Pb3Sc5 (space group P6_3/mcm)
functional: revPBE
average volume per atom: 25 Å^3/atom
measured: volume 23.90 Å³/atom (diffraction)

Dy2O3 (space group Ia-3)
functional: HSEsol
length of lattice vector a: 10.514 Å
measured: a = 10.65 Å (D5_3 (bixbyite type), diffraction)